We ran MACE-MPA-0 (machine-learned potential) on AgAu7Ni5Sn3 (space group Amm2, orthorhombic) and found that its formation energy is 0.03 eV/atom.
When Al6GaN8Sc (space group C2/m, monoclinic) (under biaxial strain of -1.5% in the (100) plane) is calculated with DFT-PBEsol, the calculated smallest direct gap is 2.911 eV.
We ran DFT-PBEsol on ZrScInC (space group P-6m2) (-3% biaxial strain in the (10-10) plane, other dimensions held) and found that its density of states within about 0.2 eV of the Fermi level is 0.584 states/eV per atom, its energy relative to the unstrained cell is 29.05 meV/atom and its mean in-plane stress, positive in tension is -9.126 GPa.
When BST 50/50 (space group Fm-3m, cubic) (under biaxial strain of +0.5% in the (001) plane) is calculated with DFT (r2SCAN), the calculated smallest direct gap is 2.189 eV. In the lab, BaSrTi2O6 (alloy, Pm-3m) shows a smallest direct gap of 3.96 eV (film, optical transmittance).
When AlB5N3P3 (space group Amm2, orthorhombic) is calculated with DFT (LDA) (remark: doubtful: it includes the strain energy of another functional's geometry), the formation energy is -0.14 eV/atom.
When AlInN3Sc (space group Imm2, orthorhombic) is calculated with DFT-PBEsol, the longest distance from Sc to its first shell of neighbours is 2.290 Å.
We ran DFT (r2SCAN) on TiO2 (space group P3221) (remark: doubtful) and found that its hole mass (harmonic mean over directions) is 1.709 m_e. In the lab, TiO2 (anatase, I41/amd) shows a hole mass of 0.8 m_e (298 K).
We ran DFT-PBEsol on InGaNSb (space group Pmn21) and found that its density of states within about 0.2 eV of the Fermi level is 0.271 states/eV per atom.
When FeLiP (space group P4/nmm, tetragonal) (-3% [001] uniaxial strain) is calculated with LDA (VWN), the density of states within about 0.2 eV of the Fermi level is 0.502 states/eV per atom.
When a free-standing 2D crystal of germanium(II) sulfide (ε_biax = +1.2% in plane) is calculated with DFT-PBE, the hole mass (harmonic mean over directions) is 0.808 m_e, the energy relative to the unstrained cell is 1.564 meV/atom and the mean in-plane stress, positive in tension is 0.498 N/m.
When W3MoSe6Te2 (space group P3m1) is calculated with HSE06@PBE, the calculated band gap is 0.98 eV.
When Hf5S6Se4 (space group Cm, monoclinic) (under biaxial strain of -2% in the (001) plane) is calculated with HSE06@PBE, the calculated smallest direct gap is 1.322 eV.